rock-salt NbC [Fm-3m], (001) surface, 4.4 Å film by LDA → work function 3.7 eV; vs expt.: NbC (Fm-3m): work function 3.8 eV
B27 titanium monosilicide, (100) surface plane, 16.3 Å film by LDA → work function 3.1 eV
intermetallic TiMo, (010) thin film, about 12 Å thick ({110} on the underlying cubic axes) by GGA-PBEsol → work function 4.6 eV
CeLaTeI₂ [R3m, rhombohedral], isolated sheet, 1 layer by LDA (remark: doubtful) → work function 4.2 eV
TiZrCN [P4/mmm, tetragonal], (110) surface plane, 9.0 Å film by r²SCAN → work function 3.0 eV
Fe₂STe [P2₁/m, monoclinic], isolated sheet, 1 layer by WC (remark: doubtful) → work function 4.5 eV
dhcp aluminium [P6₃/mmc, hexagonal], (0001) surface plane, 4.6 Å film by r²SCAN → work function 4.2 eV; vs expt.: Al (phase not stated): work function 4.28 eV (polycrystal or average over low-index faces)
hexagonal graphite (carbon), isolated sheet, 1 layer by r2SCAN+rVV10 (remark: doubtful) → work function 4.3 eV; vs expt.: C (graphene monolayer, P63/mmc): work function 4.4 eV (monolayer, UPS)
NiGe, (001) film, about 12 Å thick, with Al for the outermost Ge by GGA-PBE → work function 3.9 eV
HfSnTe₃S [Pm, monoclinic], isolated sheet, 1 layer by PBE+D3(BJ) (remark: doubtful) → work function 5.2 eV
Ca2N, (11-20) film, about 9 Å thick, with Mg for the outermost Ca by GGA-PBEsol → work function 3.3 eV
Ti₂SiGe [P6̄m2, hexagonal], (010) surface plane, 5.2 Å film by GGA-PBEsol → work function 3.9 eV
HfZr₂CN₂ [I4mm, tetragonal], (110) surface plane, 6.9 Å film by GGA-PBE → work function 2.7 eV
IrSi2 [Fm-3m], (111) surface, 9.8 Å film by LDA → work function 5.3 eV
GeSSe [P3m1], sheet, 2 layers by RPBE+D3 (remark: doubtful) → work function 5.4 eV
NbSiC2 [R3m], (11-20) surface, 8.0 Å film by GGA-PBEsol → work function 4.0 eV
intermetallic AgNiIn [I4mm, tetragonal], (100) surface plane, 4.7 Å film by LDA → work function 4.3 eV
elemental bismuth-I, (112̄0) surface plane, 18.1 Å film by GGA-PBEsol → work function 4.1 eV; vs expt.: Bi (R-3m): work function 4.32 eV (mean of literature values)
tungsten molybdenum nitride (WMoN₂) [Pmm2, orthorhombic], (110) surface plane, 9.1 Å film by r²SCAN → work function 3.8 eV
intermetallic CoPtNi [I4mm, tetragonal], (110) surface plane, 7.4 Å film by r²SCAN → work function 5.0 eV
trinickel silicide [Pm3̄m, cubic], (111) surface plane, 8.0 Å film by GGA-PBEsol → work function 5.1 eV
intermetallic RuIr₆ [C2/m, monoclinic], (100) surface plane, 4.2 Å film by GGA-PBEsol → work function 5.2 eV
elemental tin [Cmce, orthorhombic], (001) surface plane, 12.9 Å film by GGA-PBEsol → work function 4.0 eV; vs expt.: Sn (phase not stated): work function 4.42 eV (polycrystal, less well substantiated, contact potential difference)
hafnium zirconium niobium nitride (HfZrNbN₃) [P3m1, trigonal], (112̄0) surface plane, 8.0 Å film by r²SCAN → work function 3.3 eV
tantalum niobium carbide (TaNbC₂) [C2/m, monoclinic], (100) surface plane, 17.8 Å film by GGA-PBEsol → work function 3.7 eV
covellite copper(II) sulphide [P6₃/mmc, hexagonal], (0001) surface plane, 13.5 Å film by GGA-PBEsol → work function 3.8 eV
HfZrSi2 [P21/m], (100) surface, 10.6 Å film by vdW-DF → work function 3.4 eV
intermetallic HfZr [P6̄m2, hexagonal], (112̄0) surface plane, 9.5 Å film by WC → work function 3.2 eV
ThCd3 [P63/mmc], (0001) surface, 7.3 Å film by GGA-PBEsol → work function 3.6 eV
Pt₂Se₃Te [P3m1, trigonal], isolated sheet, 3 layers by PBE+D3(BJ) (remark: doubtful) → work function 4.8 eV
WC-type molybdenum monophosphide, (112̄0) surface plane, 11.2 Å film by r²SCAN → work function 4.6 eV
intermetallic CaGa₂, (101̄0) thin film, about 8 Å thick, with Sn for the outermost Ga by GGA-PBEsol → work function 4.6 eV